Computed values

We ran r²SCAN+D3(BJ) on C$_{10}$H$_{12}$N$_{2}$ [P-1] (remark: doubtful: two programs disagree under rVV10) and found that its lattice constant a is 5.465 Å and its lattice constant b is 7.830 Å. In the lab, C10H12N2 (P-1) shows a = 5.55, b = 7.926, c = 9.992 Å (100 K, X-ray diffraction, on the paper's own axes).
When NO$_{2}$SrTa [Ima2] (under biaxial strain of -1.5% in the (001) plane) is calculated with r²SCAN, the volume is 12.9 Å³ per atom.
We ran GGA-PBEsol on C$_{2}$Ge$_{3}$Si$_{3}$Ta$_{2}$ [R3m] and found that its density of states within about 0.2 eV of the Fermi level is 0.588 states/eV per atom.
We ran SevenNet-0 (machine-learned potential) on ScPd8 [I4/mmm] and found that its lowest optical phonon at the zone centre (negative if imaginary) is 82.31 cm⁻¹.
We ran GGA-PBEsol on Ge$_{2}$IrPtSi$_{2}$ [R-3m] (under biaxial strain of +2.4% in the (0001) plane) and found that its density of states within about 0.2 eV of the Fermi level is 0.244 states/eV per atom and its mean in-plane stress, positive in tension is 4.409 GPa.
When K4Au2PBi [Amm2] is calculated with LDA, the calculated smallest direct gap is 0.892 eV.
When Ga$_{2}$O$_{8}$SbTa [Cmmm] (at p = 3 GPa) is calculated with HSE, the longest distance from Ga to its first shell of neighbours is 2.008 Å and the change in volume is -1.392 %.
When GaIn$_{4}$N$_{6}$Sc [Pmm2] is calculated with HSE, the calculated band gap is 1.49 eV.
When AlMn$_{3}$Ta$_{2}$ [P4/mmm] (under biaxial strain of -1.2% in the (110) plane) is calculated with r²SCAN, the magnetic moment is 0.78 μB per atom.
When monoclinic silver antimony sulfide [C2/c] (Cc input geometry) is calculated with LDA, the calculated band gap is 0.75 eV. When it is measured, the band gap is 1.7 eV (miargyrite).
When CdSe$_{2}$Zn [P3m1] (under biaxial strain of -3.6% in the (0001) plane) is calculated with GW (G0W0 from PBE), the calculated smallest direct gap is 1.418 eV. In experiments on unstrained CdSe2Zn (alloy, F-43m), the band gap is 2.1 eV (experimental value quoted from Adachi's 2009 compilation).
When Fe$_{2}$Sb$_{3}$ [R-3c] (under biaxial strain of -1.5% in the (0001) plane) is calculated with GGA-PBEsol, the lattice constant a is 6.265 Å, the lattice constant c is 16.32 Å, the density is 8.567 g/cm³, the mean distance to the nearest neighbour is 2.488 Å, the shortest distance from Fe to its first shell of neighbours is 2.488 Å and the longest distance from Fe to its first shell of neighbours is 2.606 Å.